How well do first-principles methods describe monoclinic KYW2O8?

Volume
- calculated, r²SCAN: 13.16 Å³/atom
- experiment: 13.10 Å³/atom (diffraction)

Density
- calculated, r²SCAN: 6.56 g/cm³
- experiment: 6.565 g/cm³ (single crystal)
- experiment: 6.5 g/cm³ (single crystal)
- experiment: 6.53 g/cm³ (monoclinic, directly measured)

Band gap
- calculated, r²SCAN: 4.11 eV
- calculated, HSE: 5.18 eV
- experiment: 4.3 eV (single crystal)

Lattice thermal conductivity at 300 K
- calculated, r²SCAN: 2.6 W/(m K)
- experiment: 3.3 W/(m K) (thermal conductivity, 295 K)